Formula, Symmetry, System, measured, Functional, Remark, Calculated band gap [eV]
cubic BaTiO3, Pm-3m, -1% uniaxial strain along [111], "unstrained BaTiO3 (Pm-3m): band gap = 3.41 eV (thermal gap from high-temperature equilibrium conductivity (above 600 C), conductivity minimum vs PO2)", r²SCANh, -, 2.80
ordered AlAs0.5P0.5, "P-4m2, No. 115", [110] axis strained uniaxially by -1.5%, -, HSE06, -, 1.98
NbW2CN2, "P-6m2, No. 187", -, -, LDA, -, 0.00
CdFeTe2, "P-4m2, No. 115", -, -, PBEsol, -, 0.00
AgLiClBr, P3m1, -, -, PBE+D4, -, 2.12
BiScO3, P4mm, -, -, PBE, -, 1.36
Ga7AlP3As5, Cm, +0.8% biaxial strain in the (001) plane, -, PBE0@PBE, -, 2.33
ordered Si0.25Ge0.75, "P3m1, No. 156", -, -, PBE0, "doubtful: the step to a band edge, which was taken from another method's bands, may not hold here", 1.43
GaAl2BAs4, "Cm, No. 8", -, -, PBE, doubtful: the gap is so narrow that the bands may be crossed or inverted, 0.08
CsCuO2, "Cmcm, No. 63", "+1.5% (001) biaxial strain, out-of-plane dimension fixed", -, PBE, -, 1.18
VW3S8, "Pmm2, No. 25", 8 GPa, -, r²SCAN+D3(BJ), -, 0.00
WAsBr, -, "2D sheet, in-plane strain: +1%, biaxial", -, HSE06@PBE, -, 1.38
MgCoO2, "R-3m, No. 166", -, -, r2SCAN, -, 0.73
MnCoNi2, "Pmmm, No. 47", under biaxial strain of -2.4% in the (001) plane, -, PBE, not the ground state, 0.00
Sc2YAlO6, "P-6m2, No. 187", -, -, HSE06, -, 5.07
3C-SiC, "F-43m, No. 216", -, "band gap = 2.2 eV (3C, 298 K)", HSE06@PBE, -, 2.27
cubic double perovskite MgSr2TeO6, Fm-3m, -, -, r2SCAN, -, 3.44
ordered Sc0.5Al0.5N, "P-6m2, No. 187", strained +1.5% in shear between [1-100] and [0001], -, GW (G0W0@PBE), -, 2.72
Ti2CO2, "I-4m2, No. 119", 12 GPa, -, GW (G0W0@PBE), -, 1.28
Sr2NbSnO6, I4/m, -, -, revTPSS, -, 0.00
La2YLuO6, "P3m1, No. 156", -, -, HSE06@PBE, -, 5.97
FeSi-type RuSi, -, -, band gap = 0.26 eV (electrical transport), GW (G0W0@PBE), "doubtful: the step to a band edge, which was taken from another method's bands, may not hold here", 0.35
YSc3Ga3N7, R3m, on the lattice of YSc3In3N7, -, LDA, -, 0.69
RuBN2, "P-6m2, No. 187", using the FeBN2 cell parameters, -, LDA, -, 0.00